Calculated properties

At the r2SCAN+SOC level, Nb5WCo4 in P4/mmm (+0.75% uniaxial strain parallel to [001]) shows a theoretical energy band gap of 0.00 eV. According to r2SCAN meta-GGA, Rb2GeSb2 in Ibam (same cell size and shape as Rb2SnSb2) has a bulk modulus K of 11 GPa. At the MS2 level, ZrTi6C2N5 in Cm (remark: doubtful: it includes the strain energy of another functional's geometry) shows a formation enthalpy of -1.58 eV/atom. According to HSE06 hybrid DFT, UAs in P6_3/mmc (wurtzite starting geometry) has a net spin moment of 1.50 μ_B/atom. At the TASK level, LaScOS2 in P4/nmm shows a directional harmonic mean hole mass ⟨1/m_h*⟩⁻¹ of 0.963 m_0. At the r2SCAN meta-GGA level, Pb2Ti2O5 in P4/mmm shows a formation enthalpy of -2.24 eV/atom. According to MS-PBEl, Ti4RuAu in P4/mmm (+3.6% uniaxial strain parallel to [001]) has an average volume per atom of 16.3 Å^3/atom. At the r2SCAN+D3(BJ) level, AuGaBrI3 in P1 (remark: doubtful: this method may have relaxed the cell to another structure than the given one) shows an average volume per atom of 38.1 Å^3/atom. According to optB88-vdW, HfS2 in P-3m1 (same cell size and shape as HfSe2) has a lowest optical phonon frequency at Γ (imaginary shown as negative) of 125.3 cm⁻¹. According to r2SCAN meta-GGA, ordered Ba0.5Sr0.5PdRh2In4 in P2/m has a theoretical density of 8.200 g/cm3, an avg. NN distance r_NN of 2.837 Å, a cell length a of 7.881 Å, a length of lattice vector b of 4.503 Å, a lattice parameter c of 10.45 Å and an angle β between the conventional lattice vectors a and c of 105.1 °. At the r2SCAN+D3(BJ) level, HfVZr3S10 in P3m1 shows an average volume per atom of 21.6 Å^3/atom. At the PET-OMat-S (machine-learned potential) level, Ca5Ga2As4 in Cmce shows an average volume per atom of 29.9 Å^3/atom. According to HSE06 hybrid DFT, Y2Pt5Si2 in P4/mmm has a Hill-averaged shear modulus G_H of 63.86 GPa, a Young's modulus (Voigt–Reuss–Hill average) of 169.9 GPa, a C11 of 225.2 GPa, a C12 of 111.9 GPa, a C13 of 144.2 GPa and a C33 of 272.3 GPa. According to SevenNet-l3i5 (machine-learned potential), Co3CuInBi in P3m1 has an average volume per atom of 14.9 Å^3/atom. According to HSE06 hybrid DFT, Ge3Si3N8 in P-6 has a theoretical energy band gap of 4.94 eV. According to DFT-LDA, YHfFe2CGe2 in Cm (under 2.5 GPa pressure) has a density of electronic states g(E) within roughly 0.2 eV on either side of the Fermi level of 0.512 states/eV per atom. According to r2SCAN+D3(BJ), C2H6Hg in P2_1/c (under 1 GPa pressure) has an average volume per atom of 9.6 Å^3/atom. According to AM05, HfSiO4 in Cmmm (same cell size and shape as TiSiO4) has an electron band mass of 0.59 m_0. At the MACE-MPA-0 (machine-learned potential) level, V4Fe5Ge in P4/mmm shows an average volume per atom of 11.8 Å^3/atom. According to DFT-LDA, rock-salt YSe in Fm-3m (at 1.5 GPa) has a theoretical energy band gap of 0.00 eV. Experiment gives YSe (Fm-3m) at ambient pressure a band gap of 0 eV (a metal, no gap). According to SCAN, ordered ScHf2.5Zr0.5N4 in I4/mmm has a density of electronic states g(E) within roughly 0.4 eV on either side of the Fermi level of 0.276 states/eV per atom. At the HSE06 hybrid DFT level, CaCu2Ga in R-3m shows an average volume per atom of 19.5 Å^3/atom. According to r2SCAN meta-GGA, BeHg2ZnTe4 in P-4m2 has a formation enthalpy of -0.32 eV/atom. At the PBEsol+SOC level, Pd9NiAg2 in P4/mmm (-3% isotropic strain within the (001) plane) (remark: doubtful: the k-mesh, or the interpolation on it, may be too coarse) shows a net spin moment of 0.11 μ_B/atom. At the HSE06 hybrid DFT level, Cu3NbSe3Te in R3m shows a theoretical lowest direct band-gap energy E_dir of 2.609 eV and a median energy of optical transitions of 5.196 eV. According to GW (G₀W₀@r2SCAN), Se in C222_1 (-3% uniaxial strain parallel to [010]) has a theoretical lowest direct band-gap energy E_dir of 2.113 eV. In experiments on unstrained Se (P3221), the smallest direct gap is 1.95 eV (at an unstated temperature). At the GLLB-SC level, ZrPt2S6 in C2/m shows an electron band mass of 0.89 m_0. According to PET-OMat-S (machine-learned potential), MnCr2TiSe6 in R3 has a C44 of 41.67 GPa, an isotropic Poisson ratio (VRH) of 0.281, a polycrystalline longitudinal sound velocity of 4.358 km s⁻¹, a polycrystalline shear wave velocity of 2.406 km s⁻¹ and an elastic-constant Debye temperature T_D of 290.6 K. At the r2SCAN meta-GGA level, Rb2AgTlF6 in C2/m (+1% uniaxial strain along [100]) shows a total energy per atom referenced to zero strain of 0.107 meV per atom and a tension-positive uniaxial stress of 0.275 GPa. According to HSE12, MgHf5 in P-62m has a theoretical energy band gap of 0.00 eV. At the PET-OMat-S (machine-learned potential) level, PbZnTe2 in P4/mmm shows a lowest optical phonon frequency at Γ (imaginary shown as negative) of -67.32 cm⁻¹. At the rVV10 level, C3H6MoN2O6 in P2_1/m (under 1.5 GPa pressure) (remark: doubtful) shows a directional harmonic mean hole mass ⟨1/m_h*⟩⁻¹ of 4.893 m_0.